orthorhombic ordered In0.5Al0.5As (Amm2, orthorhombic), In-site Pb (8-fold site), 1-in-12 replacement
functional: WC
DOS within ~0.4 eV of E_F: 0.321 states/eV per atom

tetragonal niobium zinc silicide (Nb4ZnSi) (P4/mcc, tetragonal), Si-site Ge, 1-in-4 replacement
functional: SevenNet-0 (machine-learned potential)
energy of substitution: 0.7 eV

PbN3Br (P21/m)
functional: LDA
hole conductivity effective mass (directional harmonic mean): 1.379 m_0

BaVS2O8 (R-3), neutral S vacancy, 36-atom cell, from the pure elements
functional: HSE06
E_form: 3.1 eV

tetragonal yttrium manganese boride (YMn2B2) (I4/mmm, tetragonal), (100) face, slab thickness = 6.9 Å
functional: rVV10
magnetic moment: 0.7 Bohr magnetons per atom

cubic cesium sodium titanium bromide (Cs2NaTiBr6) (Fm-3m, cubic), (110) face, slab thickness = 15.4 Å
functional: r²SCAN
ionization potential: 4.8 eV

trigonal GeBi4Te7 (P-3m1, trigonal)
functional: DD-RSH-CAM
calculated width of the largest electronic gap close to E_F: 0.681 eV
calculated energy gap between occupied and unoccupied states: 0.681 eV
lab value: band gap 0.17 eV (layered, alternating Bi2Te3 quintuple and GeBi2Te4 septuple layers, PbBi4Te7 type, single crystal, 23 K, ARPES)

monoclinic ruthenium bismuth antimonide (RuBiSb) (P2_1/c, monoclinic), (010) face, slab thickness = 13.6 Å
functional: r²SCAN
electron affinity (EA): 4.5 eV